Calculated properties

When C₈H₁₀Cu₂I₃NO₂ (P-1, no. 2) is calculated with r²SCAN+rVV10 shifted to the HSE06 gap, the refractive index at 589 nm for light polarized at 44° to b is 1.72, the refractive index at 589 nm in a direction 12° from the a axis is 2.08 and the refractive index at 589 nm for light polarized at 50° to b is 2.10. When Sr₈MgAg₂ (C2/m, no. 12) is calculated with r2SCAN meta-GGA, the worst-axis ρ0λ is 45.1 ×10⁻¹⁶ Ω m². Experiment gives GaS (3-layer polytype, R-3m) a band gap of 2.55 eV (film, room-temperature photoluminescence). When GaS (R-3m, no. 166) is calculated with HSE06 hybrid DFT, the theoretical bandgap is 2.41 eV. We ran r2SCAN meta-GGA on Ca₃PtZn (P2₁/c, no. 14) and found that its average Bader charge of Ca is 1.27 e, its average Bader charge of Pt is -2.48 e and its average Bader charge of Zn is -1.32 e.